First-principles data

| formula | space group | case | observed | theory | remark | result |
|---|---|---|---|---|---|---|
| Ba2SrH3O3Br3 | R3 | +2% uniaxial strain along [11-20], other dimensions held | - | HSE06+BSE | - | refractive index at 589 nm including excitonic effects 1.911 |
| K₂MnCl₄Br₂ | I4/mmm | - | - | PBEsol+DMFT | - | highest long-lived on-site d-electron moment in the paramagnetic (PM) phase 3.296 μB; largest unscreened (instantaneous) d-shell local moment 3.504 μB |
| CdI2-type PdTe₂ | - | -2.25% strain applied along the [0001] axis | unstrained PdTe2 (P-3m1): volume = 23.90 Å³/atom (113 K, diffraction) | PET-OMat-S (machine-learned potential) | - | atomic volume 25.1 A^3/atom |
| Mg₂Cd₂SeTe₃ | Amm2 | - | - | PET-OMat-S (machine-learned potential) | - | frequency of the lowest Γ-point optical mode (negative values denote imaginary frequencies) 29.31 cm^-1; direction-averaged lattice contribution to the thermal conductivity at 300 K 4.528 W m⁻¹ K⁻¹; Tr(κL)/3 at 300 K with zero isotopic mass variance 4.641 W m⁻¹ K⁻¹ |
| Cd3AsBr2Cl | Pm | on the lattice of Cd3SbBr2Cl | - | DFT-HSE06 | - | theoretical Eg (direct) 1.690 eV |
| HfCoGe₂ | P4/nmm | ε_biax = +1.5% in the (110) plane | - | PET-OMat-S (machine-learned potential) | - | frequency of the lowest Γ-point optical mode (negative values denote imaginary frequencies) 84.41 cm^-1 |
| ordered GaAs₀.₅Sb₀.₅ | Cm | - | GaAs0.5Sb0.5 (alloy, F-43m): band gap = 0.81 eV | DFT-HSE06 | - | theoretical Eg (direct) 0.788 eV |
| BAs | R-3m | on the lattice of BP | - | DFT-r2SCAN | - | average nearest-neighbor distance 1.816 Å; average nearest-neighbor distance at the 4-coordinate As site 2.042 Å |
| SrNbF₇ | P2₁/m | - | - | DFT-r2SCAN | doubtful | me* 9.09 m_e |
| Li₃PS₄ | I4̄3m | - | - | AM05 | - | theoretical Eg (direct) 1.851 eV |
| ZrNiCuIn | F-43m | - | - | PET-OMat-S (machine-learned potential) | - | vL (polycrystal) 4.749 km/s; transverse elastic wave velocity in the polycrystal 2.404 km/s; elastic Debye temperature θD 317.9 K |
| 2H beta-GaSe | - | P = 1 GPa | GaSe (P63/mmc) at ambient pressure: band gap = 2.0 eV | PBEsol+D3(BJ) | - | theoretical Eg 0.72 eV |